At the optB88-vdW level, a neutral Se self-interstitial (Se_{i}) in Mo4SSe6Te (P3m1) (supercell size: 48 atoms) (remark: doubtful: the cells may differ in a second way, such as a distortion that only some of them made, so their differences needn't come from the stated change) shows a calculated E_gap (HOMO-LUMO) of 0.060 eV.

At the HSE06 hybrid DFT level, the (001) surface plane of MoK2O2S2 (C2/c) (slab thickness = 8.2 Å) shows a calculated lowest direct bandgap of 3.533 eV.

In experiments on HgSe (F-43m), the volume is 28.07 Å³/atom (diffraction). According to r2SCAN meta-GGA, HgSe (Cmc21) has a volume of 29.6 Å³ per atom.

At the GW (G₀W₀@HSE06) level, RhSi3As2 (P1) (remark: doubtful) shows a calculated maximum bandgap in the neighbourhood of the Fermi energy of 1.165 eV and a calculated E_gap (HOMO-LUMO) of 1.165 eV.

At the WC level, Ba2SiSSe3 (P21/m) (remark: doubtful: it includes the strain energy of another functional's geometry) shows a heat of formation of -1.50 eV atom⁻¹.

According to rev-vdW-DF2, MnTiTe8 (P422) has a heat of formation of -0.17 eV atom⁻¹.

According to SevenNet-0 (machine-learned potential), CdLiRbCsF6 (F-43m) has a Debye temperature from elastic constants of 180.1 K.

At the DFT (PBEsol) level, the (001) surface plane of Co5FeMn6 (Immm) (slab thickness = 17.8 Å) shows a net spin moment of 1.89 Bohr magnetons per atom.

At the r2SCAN meta-GGA level, a neutral Ru-site vacancy (VRu) (9-fold site) in Ru4NbY3 (P4/mmm) (32-atom cell, chemical potentials of the pure elements) shows a formation energy of 1.85 eV.

According to HSE06 hybrid DFT, a (100) surface slab of Al3YO6 (thickness: approx. 10 Å, indexing: ordered cell) has a calculated energy band gap of 4.07 eV.

According to HISS, Ti substituting for Y in delafossite YCuO2 (R-3m) (1 in 7) has a calculated E_gap (HOMO-LUMO) of 3.649 eV, a net magnetic moment of the simulation cell (spin only) of 1 μ_B and a highest spin moment of any atom of 0.811 μ_B.

At the r2SCAN meta-GGA level, a neutral Al-site vacancy (VAl) (site 3 of 3) in Al3Ga3ScN7 (Cm) (supercell size: 42 atoms) shows a mean radial displacement of the defect's first coordination shell (positive outward) of 0.247 Å and a max. displacement of host atoms of 0.290 Å.

According to WC, CoMnCa2Ba2N4 (Cm) has a DOS within ~0.4 eV of E_F of 0.541 states/eV per atom, a spin polarization near the Fermi level of 1.23 % and a highest spin moment of any atom of 1.366 μ_B.

According to HSE06 hybrid DFT, Sb substituting for S (3-fold site) in K2SrZn2S4 (C2/m) (1 in 24) has a cell parameter a of 15.84 Å, a cell length b of 4.067 Å, a c of 7.947 Å, a ⟨d⟩ from the doped site to its 3 NNs of 2.720 Å and a volumetric strain based on volume per atom of 0.683 %.

According to optPBE-vdW, the (110) surface plane of AlCuNi2 (Pmmm) (slab thickness = 8.2 Å) has an E_surf of 1.65 J m-2.

At the r²SCAN+SOC level, Al2ZrSc9 (P4/mmm) shows a DOS within ~0.4 eV of E_F of 1.244 states/eV per atom.

In the lab, undoped PbS (Fm-3m) shows a band gap of 0.41 eV (direct). At the TPSS level, an I atom occupying a S lattice site (IS) in galena (PbS) (1/16 substitution) shows a calculated maximum bandgap in the neighbourhood of the Fermi energy of 0.410 eV and a calculated E_gap (HOMO-LUMO) of 0.000 eV.

According to PET-OMat-S (machine-learned potential), Co7Fe3 (P-6m2) has a bulk modulus K of 95 GPa.

At the HSE06 hybrid DFT level, Na substituting for Li in Rb2LiCdF6 (Fm-3m) (1 in 4) shows a substitution energy E_sub of 0.34 eV.

According to DFT (PBEsol), a (110) surface slab of Zn4Ag3Pt (roughly 8 Å in thickness, outermost Ag sites occupied by Au) (remark: doubtful) has a DOS within ~0.2 eV of E_F of 0.306 states/eV per atom.

At the PBEsol+DMFT level, a two-dimensional (2D) nanosheet of MoTe2 (P-6m2) (2 ML) shows a largest paramagnetic-state d-shell local moment at long times of 0.000 μ_B and a largest instantaneous d-shell moment m_inst of 1.785 μ_B.

At the DFT (PBEsol) level, AlNiCo2 (R3m) shows a DOS within ~0.2 eV of E_F of 1.069 states/eV per atom, a spin polarization near the Fermi level of -45.79 % and a highest spin moment of any atom of 1.698 μ_B.

According to rev-vdW-DF2, a neutral Pd-on-La antisite defect (PdLa) (8-fold site) in PdLa2Ge2 (C2/m) (supercell size: 30 atoms) has a DOS within ~0.4 eV of E_F of 0.599 states/eV per atom.

According to DFT (PBEsol), the (10-10) surface plane of Sn2Pb2SeTe3 (R-3m) (slab thickness = 3.8 Å) (remark: doubtful) has an E_vac − E_F of 4.34 eV.